We ran DFT-r2SCAN on AgCuAl₆ (P4/mmm, no. 123) and found that its length of lattice vector a is 5.604 angstrom, its c-axis lattice parameter is 3.964 angstrom, its density is 4.445 g/cm³ and its mean distance to the closest neighbouring atom is 2.753 angstrom.

When ordered Zn₀.₇₅Cd₀.₂₅O (Pm3̄m, no. 221) is calculated with DFT-PBEsol, the K_0 is 172 GPa.

When ZrSi3C4 (P-4m2) is calculated with TASK (remark: doubtful), the m_h* (harmonic average over directions) is 0.689 m₀.

We ran DFT-PBEsol on Cs₂PbBr₄ (C2/m, no. 12) (-2% biaxial strain in the (010) plane) and found that its V/N is 38 A^3/atom.

As measured, Sb2S3 (Pnma) has a smallest direct gap of 1.72 eV (single crystal, direct, optical absorption). We ran HSE06+D3 on stibnite Sb2S3 (Pnma) and found that its calculated E_g (direct) is 2.004 eV.

We ran rVV10 on CNH₆F (R3m, no. 160) (+0.5% biaxial strain in the (0001) plane) and found that its V/N is 8 A^3/atom.

When AgMn₂InTe₄ (I4̄2m, no. 121) (+1.5% biaxial strain in the (001) plane, other dimensions held) is calculated with mBJ, the magnetic moment per atom is 0.0 μ_B/atom.

When ordered Ga₀.₇₅Al₀.₂₅Sb (Cm, no. 8) is calculated with DFT-r2SCAN, the lowest zone-centre optic mode frequency (negative when imaginary) is 42.05 cm-1.

We ran DFT-HSE06 on La₂RuCuZn₄ (Amm2, no. 38) and found that its V/N is 20 A^3/atom.

When Mn3Fe2NiAl6 (Cmmm) is calculated with DFT (LDA) (remark: doubtful: it includes the strain energy of another functional's geometry), the heat of formation is -0.4 eV/atom.

We ran DFT-r2SCAN on ordered LiInTe₀.₅Se₁.₅ (C2, no. 5) and found that its heat of formation is -1.0 eV/atom.

We ran DFT-PBEsol on In2B3N5 (I-4m2) (at 2 GPa) and found that its lowest zone-centre optic mode frequency (negative when imaginary) is 37.11 cm-1.

We ran DFT-r2SCAN on Sc4Sb3Se (Pm-3m) (on the lattice of Sc4As3Se) and found that its resistivity ρ at 300 K is 15 μΩ-cm.

We ran PET-OMat-S+D3(BJ) (machine-learned potential) on stannite copper cadmium germanium selenide (I4̄2m, no. 121) (+1.6% uniaxial strain along [100]) and found that its V/N is 23 A^3/atom.

We ran DFT-r2SCAN on Lu3Ru2In (P4/mmm) and found that its density of states within about 0.4 eV of the Fermi energy is 0.449 states/eV per atom and its frequency of the highest optical mode at Γ in the computed cell is 171.8 cm-1.

Experimentally, unstrained BaBiO3 (R-3) has a = 6.173, c = 15.015 Å (diffraction). Experimentally, unstrained BaBiO3 (orthorhombic) has a density of 7.88 g/cm³. When rhombohedral barium bismuthate (+1.6% uniaxial strain along [0001]) is calculated with DFT-r2SCAN, the length of lattice vector a is 6.168 angstrom, the c-axis lattice parameter is 15.20 angstrom, the density is 7.845 g/cm³, the mean distance to the closest neighbouring atom is 2.266 angstrom, the shortest O–neighbor distance in the first coordination shell is 2.129 angstrom and the maximum first-shell O–neighbour separation r_max is 2.299 angstrom.